Computed values

## bcc Ta, under biaxial strain of -1% in the (111) plane
r2SCAN results
density of states within about 0.2 eV of the Fermi level: 1.278 states/eV per atom
mean Fermi velocity: 6.139 10⁵ m/s
Drude plasma energy (mean over directions): 8.923 eV
Drude plasma energy (in the basal plane): 8.930 eV
Drude plasma energy (along c): 8.909 eV
resistivity times mean free path, ρλ (mean over directions): 4.295 10⁻¹⁶ Ω m²
experiment: unstrained Ta (Im-3m): plasma energy 6.2 eV

## orthorhombic Pb<sub>3</sub>Mg<sub>2</sub>Se<sub>2</sub>Te<sub>3</sub> in Imm2, no. 44
r2SCAN results
remark: without LO-TO splitting
top optical phonon: 227 cm-1

## hexagonal YNi<sub>2</sub>Ga in P6<sub>3</sub>/mmc, no. 194
LDA results
density of states within about 0.2 eV of the Fermi level: 0.577 states/eV per atom

## rhombohedral Ga<sub>8</sub>PAs<sub>3</sub>Sb<sub>4</sub> in R3m, no. 160
PBEsol results
elastic constant C44: 31.88 GPa
Poisson's ratio (Hill average): 0.249
Vickers hardness (empirical estimate): 5.432 GPa
longitudinal speed of sound in a polycrystal: 4.485 km/s
transverse speed of sound in a polycrystal: 2.593 km/s
elastic Debye temperature: 292.2 K

## tetragonal CsRbK<sub>4</sub>Te<sub>2</sub>H<sub>2</sub> in I4/mmm, no. 139
HSE06 results
theoretical smallest direct gap: 3.219 eV

## tetragonal BaMg<sub>2</sub>AgZn in I4mm, no. 107
r2SCAN results
lowest optical phonon at the zone centre (negative if imaginary): 83.78 cm⁻¹

## tetragonal PtCo<sub>2</sub>Al in I-4m2, no. 119
EAM (force field) results
shear modulus (Hill average): 51.60 GPa
Young's modulus (Hill average): 141.0 GPa
elastic constant C11: 215.8 GPa
elastic constant C12: 160.5 GPa
elastic constant C13: 155.0 GPa
elastic constant C33: 212.9 GPa

## CuBC4N4 in P-43m
ωB97X results
remark: doubtful: the cell isn't fully relaxed
theoretical band gap: 9.85 eV

## triclinic Ca<sub>2</sub>Ga<sub>2</sub>Al<sub>2</sub>Se<sub>3</sub>S<sub>5</sub> in P1, no. 1
PET-OMat-S (machine-learned potential) results
transverse speed of sound in a polycrystal: 2.321 km/s
elastic Debye temperature: 266.6 K

## rhombohedral CdZnSe<sub>2</sub> in R3m, no. 160, under biaxial strain of -2% in the (0001) plane
r2SCAN results
theoretical smallest direct gap: 1.142 eV
experiment: unstrained CdZnSe2 (alloy, F-43m): band gap 2.1 eV (experimental value quoted from Adachi's 2009 compilation)

## rhombohedral KNbO<sub>3</sub>, [11-20]–[1-100] shear strain: +1.5%
PBEsol results
lowest optical phonon at the zone centre (negative if imaginary): 171.2 cm⁻¹
mean electronic relative permittivity: 5.523
long-wavelength refractive index (mean over directions): 2.350
experiment: unstrained KNbO3 (Amm2): electronic permittivity 4.5 (single crystal, at 1060 nm, square of refractive index at 1.06 um), refractive index 2.33 (at 633 nm)

## rhombohedral KHCl<sub>2</sub> in R-3m, no. 166, lattice parameters set to TlHCl<sub>2</sub> values
mBJ results
theoretical smallest direct gap: 8.176 eV

## monoclinic MgCd<sub>2</sub>HgTe<sub>4</sub> in Pm, no. 6, P = 4 GPa
PBEsol results
volume: 31.3 Å³/atom

## hexagonal LaAg<sub>5</sub> in P6/mmm, no. 191
PET-OMat-S (machine-learned potential) results
energy of formation: -0.18 eV/atom

## tetragonal HfZrCo<sub>2</sub>As<sub>2</sub> in P-4m2, no. 115, lattice parameters set to HfZrIr<sub>2</sub>As<sub>2</sub> values
PBEsol results
remark: without LO-TO splitting
top optical phonon: 213 cm-1

## 1T-MnSe<sub>2</sub>, under biaxial strain of +2.25% in the (0001) plane
LDA results
net moment: 0.95 μB/atom
experiment: MnSe2 (P-3m1): saturation moment per atom 1.3 μB (monolayer, film, approximate, MBE-grown on GaSe-seeded GaAs)

## tetragonal TiZn<sub>2</sub>Si in P4/mmm, no. 123
HSE06 results
elastic constant C13: 66.92 GPa
elastic constant C33: 219.3 GPa
elastic constant C44: 84.68 GPa
Poisson's ratio (Hill average): 0.232
longitudinal speed of sound in a polycrystal: 6.188 km/s
transverse speed of sound in a polycrystal: 3.656 km/s

## Mg3Nb2O8 in R-3m, on the lattice of Mg3V2O8
r²SCAN+rVV10 results
theoretical smallest direct gap: 4.853 eV

## tetragonal Ta<sub>3</sub>TiW<sub>4</sub> in P4/mmm, no. 123
PBEsol results
density of states within about 0.2 eV of the Fermi level: 0.946 states/eV per atom
shear modulus (Hill average): 68.93 GPa
Young's modulus (Hill average): 189.1 GPa
elastic constant C11: 354.9 GPa
elastic constant C12: 190.4 GPa
elastic constant C13: 194.3 GPa

## orthorhombic Ga<sub>3</sub>PAsBi in Imm2, no. 44
PBEsol results
volume: 24.4 Å³/atom

## rhombohedral In<sub>5</sub>P<sub>3</sub>AsSb in R3m, no. 160
r2SCAN results
remark: without LO-TO splitting
top optical phonon: 322 cm-1

## tetragonal HfIr<sub>2</sub>Cu in P4/mmm, no. 123
HSE06 results
theoretical band gap: 0.00 eV

## trigonal InAl<sub>2</sub>N<sub>3</sub> in P-3m1, no. 164
r2SCAN results
theoretical smallest direct gap: 3.526 eV

## trigonal MgHg<sub>5</sub>Se<sub>4</sub>Te<sub>2</sub> in P31m, no. 157
SevenNet-l3i5 (machine-learned potential) results
shear modulus (Hill average): 10.00 GPa
Young's modulus (Hill average): 27.55 GPa
elastic constant C11: 50.90 GPa
elastic constant C12: 34.51 GPa
elastic constant C13: 26.99 GPa
elastic constant C33: 59.48 GPa

## hexagonal AgCuSi in P-6m2, no. 187
PBEsol results
elastic constant C13: 91.22 GPa
elastic constant C33: 151.1 GPa
elastic constant C44: 0.91 GPa
Poisson's ratio (Hill average): 0.447

## Mg2Hg2Se3Te in P3m1
HSE06 results
volume: 29.6 Å³/atom

## tetragonal B<sub>2</sub>NAs in I-42d, no. 122
LAK results
remark: doubtful: it includes the strain energy of another functional's geometry
energy of formation: -0.08 eV/atom

## monoclinic SnGeSi in C2/m, no. 12, (100) plane strained biaxially by -2.4%, remaining dimensions unchanged
HSE06 results
lowest optical phonon at the zone centre (negative if imaginary): 57.14 cm⁻¹

## tetragonal Cu<sub>3</sub>AgCl<sub>4</sub> in I-42m, no. 121, (001) plane strained biaxially by +1.6%, remaining dimensions unchanged
MACE-MPA-0+D3(BJ) (machine-learned potential) results
lowest optical phonon at the zone centre (negative if imaginary): 28.71 cm⁻¹

## monoclinic Si<sub>2</sub>GeAl in Cm, no. 8
r2SCAN results
phonon-limited resistivity at 300 K: 16.2 μΩ cm

## trigonal TaTiSi<sub>2</sub>C<sub>4</sub> in P3m1, no. 156
MACE-MPA-0 (machine-learned potential) results
energy of formation: -0.14 eV/atom

## hexagonal Li<sub>3</sub>P in P6<sub>3</sub>/mmc, no. 194, P = 3 GPa
r2SCAN results
theoretical band gap: 0.94 eV